CoMoTa (P3m1, no. 156)
functional: EAM (force field)
volume: 15.2 Å³/atom

Ga2NP (R3m, no. 160)
functional: PBE
volume: 16.2 Å³/atom

BiSb3Te6 (Pm, no. 6)
functional: PET-MAD-S 1.6+D3(BJ) (machine-learned potential)
volume: 33.4 Å³/atom

Sb2Se2Te (R-3m, no. 166)
functional: PBE+D3
volume: 28.7 Å³/atom
expt.: Sb2Se2Te (R3m): volume = 28.79 Å³/atom (diffraction)

yttrium niobate (P2_1, no. 4)
functional: r²SCAN+rVV10
volume: 11.8 Å³/atom
expt.: YNbO4 (C2/c): volume = 12.22 Å³/atom (diffraction)

chromium disulfide (I-42d, no. 122)
functional: LDA
volume: 19.1 Å³/atom

L12-ordered Fe3Pt
functional: PET-OMat-S (machine-learned potential)
volume: 13.1 Å³/atom
expt.: volume = 12.97 Å³/atom (diffraction)

In2SeTe (P4/mmm, no. 123)
functional: r2SCAN
volume: 27.8 Å³/atom

D03 GeMn3
functional: MACE-MPA-0 (machine-learned potential)
volume: 12.0 Å³/atom

InN6Sc5 (C2/m, no. 12)
functional: SevenNet-0 (machine-learned potential)
volume: 11.7 Å³/atom

CrFeS2 (P-3m1, no. 164)
functional: SevenNet-l3i5 (machine-learned potential)
volume: 12.6 Å³/atom

GePt2Si (P2_1/c, no. 14)
functional: PBEsol
volume: 15.6 Å³/atom